Calculated properties

At the DFT (r2SCAN) level, AlBaGeH (space group P3m1) (under biaxial strain of +2% in the (0001) plane, other dimensions fixed) (remark: doubtful) shows a hole conductivity effective mass (directional harmonic mean) of 0.757 m_e. According to DFT (PBEsol), AlIn2P3 (space group I-4m2) (remark: without LO-TO splitting) has an ω_max(Γ) of 406 cm-1. At the DFT (PBE) level, CsK3Br4 (space group Pm-3m) shows a mean atomic volume of 41 Å³/atom. At the DFT (PBE) level, C15 ZrMo2 (space group Fd-3m) shows a density of electronic states g(E) within roughly 0.2 eV on either side of the Fermi level of 0.545 states/eV per atom. At the DFT (PBEsol) level, Al2InP3 (space group P3m1) shows a mean atomic volume of 22 Å³/atom. At the DFT (PBEsol) level, Ag3Ti (space group I4/mmm) shows a magnetic moment per atom of 0.1 μB/atom. According to DFT (PBE), MoTiN2 (space group Imm2) has a wavenumber of the lowest-lying optical phonon at the Brillouin zone centre (negative if imaginary) of 242.2 cm-1. According to PET-OMat-S (machine-learned potential), WC-type tantalum(III) nitride has a ΔE_f of -1.2 eV per atom. When TaN (hexagonal) is measured, the formation enthalpy is -251 kJ/mol (298 K). At the WC level, rock-salt CaS (space group Fm-3m) shows a hole conductivity effective mass (directional harmonic mean) of 0.473 m_e. At the MACE-MPA-0 (machine-learned potential) level, diamond cubic elemental tin ((001) in-plane biaxial strain of -1.5%) (remark: without LO-TO splitting) shows an ω_max(Γ) of 161 cm-1. Experimentally, Sn (alpha (diamond cubic), Fd-3m) has a highest zone-centre phonon of 196.7 cm⁻¹ (film, 300 K, Raman mapping). At the PBE+D3(BJ) level, AlBNP (space group R3m) ([1-100], [0001] shear strain component = +1.5%) shows a Hill shear modulus of 120.3 GPa, an E_Hill of 292.8 GPa, a total energy per atom referenced to zero strain of 0.669 meV atom⁻¹, a shear stress σ_s of 1.250 GPa and a Poisson's ratio (Hill) of 0.217. According to DFT (PBE), SnGeO4 (space group I41md) has an energy of mixing ΔE_mix (reference states: SnO2 and GeO2, both in space group P42/mnm) of 40.76 meV atom⁻¹. According to DFT (PBEsol), CdMgTe2 (space group P3m1) (remark: without LO-TO splitting) has an ω_max(Γ) of 245 cm-1. At the DFT (PBEsol) level, GaAuO2 (space group R-3m) shows an elastic modulus C33 of 463.5 GPa, an elastic modulus C44 of 27.82 GPa, a Poisson's ratio (Hill) of 0.351, an aggregate compressional wave velocity V_P of 4.949 km/s, an aggregate shear-wave velocity V_S of 2.369 km/s and a Debye temperature from elastic wave velocities of 346.6 K. At the DFT (PBEsol) level, PbAl3 (space group Pm-3m) shows a ρ of 5.784 g/cc, an average nearest-neighbor distance of 3.081 Å, a cell length a of 4.357 Å, a Pb–neighbour distance averaged over the 12 closest atoms of 3.081 Å and an Al–neighbour distance averaged over the 12 closest atoms of 3.081 Å. At the DFT (PBEsol) level, WNbCN (space group P3m1) shows a density of electronic states g(E) within roughly 0.2 eV on either side of the Fermi level of 0.248 states/eV per atom, a mean magnitude of the group velocity on the Fermi surface of 3.920 10⁵ m/s, a direction-averaged Drude plasma frequency of 3.762 eV, a basal-plane Drude plasma energy ħω_p of 3.916 eV, an ω_p ∥ c of 3.433 eV and an orientation-averaged ρλ product of 20.76 10⁻¹⁶ Ω m². According to PET-OMat-S (machine-learned potential), GaInO3 II (+1.6% axial strain along [0001] at fixed cross-section) has a wavenumber of the lowest-lying optical phonon at the Brillouin zone centre (negative if imaginary) of 79.44 cm-1. According to DFT (PBEsol), fcc Ir (space group Fm-3m) has a mean atomic volume of 14 Å³/atom. When it is measured, the volume is 14.15 Å³/atom (diffraction). At the DFT (PBEsol) level, Ga2AsN (space group P-4m2) shows a Hill shear modulus of 49.67 GPa, an E_Hill of 128.8 GPa, a Γ-point frequency of the computational cell's topmost phonon branch of 457.2 cm-1, an energy of mixing ΔE_mix (reference states: GaAs and GaN, both in space group F-43m) of 321.5 meV atom⁻¹, a Poisson's ratio (Hill) of 0.297 and an aggregate compressional wave velocity V_P of 5.454 km/s. According to DFT (PBE), ordered Ga0.5Al0.5N (space group R3m) has a calculated minimum direct band gap of 2.807 eV. According to SCAN, Cu3Au-type SnPt3 has a mean atomic volume of 16 Å³/atom. Experimentally, it has a volume of 16.00 Å³/atom (diffraction). According to SevenNet-0 (machine-learned potential), VMoHfC2 (space group R3m) has a compression modulus of 244 GPa. At the DFT (r2SCAN) level, Al3Ag (space group Pm-3m) (in the unit cell of CuAl3) (remark: doubtful) shows a mean magnitude of the group velocity on the Fermi surface of 13.19 10⁵ m/s. According to SevenNet-0 (machine-learned potential), Nb2TiCN2 (space group P-6m2) (remark: without LO-TO splitting) has an ω_max(Γ) of 636 cm-1.